Simulation summary

At the DFT (PBEsol) level, cubic Li4RhAu6Ge6 (#229) shows a shear modulus G of 44 GPa and a Young's modulus of 115 GPa.
According to r2SCAN+rVV10, rhombohedral K3TaS4 (#160) has a shear modulus G of 9.6 GPa and a Young's modulus of 25.1 GPa.
According to r2SCAN meta-GGA, Ti2WB2C2 (R-3m) has a shear modulus G of 233 GPa and a Young's modulus of 550 GPa.
According to r2SCAN meta-GGA, triclinic Cs2Ga2O(AsO4)2 (#2) has a shear modulus G of 14 GPa and a Young's modulus of 37 GPa.
According to r2SCAN+rVV10, rhombohedral LiBeSb (#160) has a shear modulus G of 55 GPa and a Young's modulus of 125 GPa.
According to r2SCAN meta-GGA, tetragonal NaInSn2Sb4 (#82) has a shear modulus G of 9 GPa and a Young's modulus of 24 GPa.
At the r2SCAN meta-GGA level, SrTi2O5 (Pmmn) shows a shear modulus G of 46 GPa and a Young's modulus of 111 GPa.
At the r2SCAN+rVV10 level, zinc-blende AlSb shows a shear modulus G of 32 GPa and a Young's modulus of 81 GPa. Experimentally, AlSb (F-43m) has a shear modulus of 31.9 GPa and a Young's modulus of 83 GPa (polycrystal, 298 K).
At the DFT (PBEsol) level, tetragonal Hf4Si3AsTe4 (#111) shows a shear modulus G of 41 GPa and a Young's modulus of 97 GPa.
At the r2SCAN+rVV10 level, Ba4PdSb2 (I-42d) shows a shear modulus G of 16 GPa and a Young's modulus of 40 GPa.
According to r2SCAN meta-GGA, NaTiS2 (P63/mmc) has a shear modulus G of 37 GPa and a Young's modulus of 93 GPa.
According to r2SCAN meta-GGA, monoclinic Cu2GeS3 has a shear modulus G of 37 GPa and a Young's modulus of 96 GPa.
At the r2SCAN meta-GGA level, orthorhombic Sc2RuB2 (#65) shows a shear modulus G of 107 GPa and a Young's modulus of 265 GPa.
At the r2SCAN+rVV10 level, InSnI3 (Pnma) shows a shear modulus G of 8 GPa and a Young's modulus of 21 GPa.
At the DFT (PBEsol) level, ScGaSi (Cmcm) shows a shear modulus G of 54 GPa and a Young's modulus of 135 GPa.
According to r2SCAN meta-GGA, Fe3Co2NiSi2 (Amm2) has a shear modulus G of 47 GPa and a Young's modulus of 131 GPa.
According to r2SCAN meta-GGA, Pb3SeS2 (I4/mmm) has a shear modulus G of 30 GPa and a Young's modulus of 75 GPa.
At the r2SCAN+rVV10 level, hexagonal W3Si4O8S6 (#189) shows a shear modulus G of 37 GPa and a Young's modulus of 93 GPa.
According to r2SCAN meta-GGA, ScMg3B8 (P6/mmm) has a shear modulus G of 149 GPa and a Young's modulus of 344 GPa.
At the DFT (PBEsol) level, tetragonal YCo2Si2 (#139) shows a shear modulus G of 102 GPa and a Young's modulus of 253 GPa.
According to r2SCAN meta-GGA, FeCoPt (I4mm) has a shear modulus G of 79 GPa and a Young's modulus of 211 GPa.
According to r2SCAN meta-GGA, rhombohedral KHf4N5 (#166) has a shear modulus G of 107 GPa and a Young's modulus of 267 GPa.
At the DFT (PBEsol) level, orthorhombic YRu2GeC (#63) shows a shear modulus G of 71 GPa and a Young's modulus of 189 GPa.
At the r2SCAN+rVV10 level, tetragonal Al2Te5 (#87) shows a shear modulus G of 21 GPa and a Young's modulus of 48 GPa.
At the r2SCAN+rVV10 level, triclinic Ca4CoHf6Ti5O27F (#1) shows a shear modulus G of 91 GPa and a Young's modulus of 233 GPa.
At the r2SCAN+U level, trigonal Be18Al3CrO24 (#162) shows a shear modulus G of 155 GPa and a Young's modulus of 375 GPa.
According to r2SCAN meta-GGA, tetragonal Pd2ZrS4 (#88) has a shear modulus G of 38 GPa and a Young's modulus of 103 GPa.
According to r2SCAN meta-GGA, orthorhombic Al3BS6 (#31) has a shear modulus G of 19 GPa and a Young's modulus of 47 GPa.
At the r2SCAN meta-GGA level, trigonal NaLi3Cu2Sn2 (#156) shows a shear modulus G of 17 GPa and a Young's modulus of 44 GPa.
At the r2SCAN+rVV10 level, rhombohedral LuHfIrPtSb2 (#160) shows a shear modulus G of 68 GPa and a Young's modulus of 177 GPa.
According to r2SCAN meta-GGA, orthorhombic Ta3Ge (#62) has a shear modulus G of 96 GPa and a Young's modulus of 249 GPa.
According to r2SCAN meta-GGA, orthorhombic PdPt4S5 (#66) has a shear modulus G of 33 GPa and a Young's modulus of 91 GPa.